monoclinic SnHfS2Se2 [#6]
functional: PBE+D3(BJ)
V/N: 23.9 Å^3/atom

rhombohedral B6N5P [#146], -1.2% biaxial strain parallel to (0001)
functional: DFT (PBE)
calculated band-gap energy: 3.54 eV

rhombohedral VWTiC2 [#160], +3.6% biaxial strain parallel to (0001)
functional: r2SCAN meta-GGA
calculated band-gap energy: 0.00 eV

monoclinic Cs2Ge2Br3I3 [#8], -1.2% biaxial strain parallel to (001)
functional: DFT (PBEsol)
hole effective mass (harmonic mean over directions): 0.051 m₀
average in-plane stress (tensile positive): -0.511 GPa

rhombohedral CrTiC2 [#166], -1.5% biaxial strain parallel to (11-20)
functional: DFT (PBEsol)
c-axis length: 14.21 Å
mass density: 5.873 g/cm³
average nearest-neighbor distance ⟨dNN⟩: 2.026 Å
d_min(C–first shell): 2.006 Å
longest C–X distance (X = first-shell neighbor): 2.106 Å
out-of-plane strain normal to (11-20): 0.962 %

orthorhombic SnCrTi [#62]
functional: DFT (PBE)
formation enthalpy: 0.00 eV/atom

trigonal Al6NAs5 [#156]
functional: DFT-LDA
formation enthalpy: -0.45 eV/atom

monoclinic Zn7MgO8 [#8], +2% [100] uniaxial strain
functional: PBE+D3(BJ)
V/N: 12.1 Å^3/atom

Ge3Si [P-4m2]
functional: HSE06 hybrid DFT
calculated minimum direct band gap: 1.219 eV

orthorhombic WTa [#65]
functional: rev-vdW-DF2
V/N: 16.8 Å^3/atom

MoTe2 (molybdenum(IV) telluride), freestanding sheet, ε_biax = +1% in plane
functional: rev-vdW-DF2
lowest optical phonon frequency at Γ (imaginary shown as negative): 114.5 cm⁻¹

trigonal NbTaC [#156], P3m1 ordering, 17% unlike pairs
functional: DFT (PBE)
remark: doubtful: it includes the strain energy of another functional's geometry
formation enthalpy: -0.61 eV/atom

rhombohedral SiSn [#166]
functional: r2SCAN meta-GGA
V/N: 27.1 Å^3/atom

tetragonal CoRb2As2O7 [#113]
functional: PBE+U
cell parameter a: 8.411 Å
c-axis length: 6.207 Å

monoclinic AlGaBP3 [#8]
functional: rev-vdW-DF2
density of states within about 0.4 eV of the Fermi energy: 0.187 states/eV per atom

orthorhombic Si5C3Ge2 [#44]
functional: DFT-LDA
formation enthalpy: 0.53 eV/atom

Ru2CoNi [Pmmm]
functional: r2SCAN meta-GGA
calculated band-gap energy: 0.00 eV

layered lithium cobaltate
functional: r2SCAN meta-GGA
V/N: 7.9 Å^3/atom
expt.: volume = 8.06 Å³/atom (diffraction)

cubic lithium metaniobate
functional: DFT (PBEsol)
mass density: 4.064 g/cm³
average nearest-neighbor distance ⟨dNN⟩: 2.124 Å
cell parameter a: 3.924 Å
mean bond length between the Li site and its 12 nearest neighbours: 2.774 Å
expt.: LiNbO3 (R3c): density = 4.6 g/cm³

hexagonal AlBAs2 [#187]
functional: DFT-LDA
remark: without LO-TO splitting
highest Γ-point phonon frequency: 580 cm⁻¹

hexagonal AlAg [#187], +0.8% [0001] uniaxial strain
functional: DFT (PBE)
calculated band-gap energy: 0.00 eV

tetragonal Ga5N2As3 [#119]
functional: DFT-LDA
mass density: 5.845 g/cm³
average nearest-neighbor distance ⟨dNN⟩: 2.180 Å
cell parameter a: 3.658 Å
c-axis length: 25.54 Å
mean bond length between the N site and its 4 nearest neighbours: 2.063 Å

cubic HfO2 [Fm-3m]
functional: BLYP
V/N: 11.3 Å^3/atom
expt.: volume = 11.15 Å³/atom (diffraction)

rhombohedral Cu3NaO2 [#166]
functional: SevenNet-l3i5 (machine-learned potential)
V/N: 15.0 Å^3/atom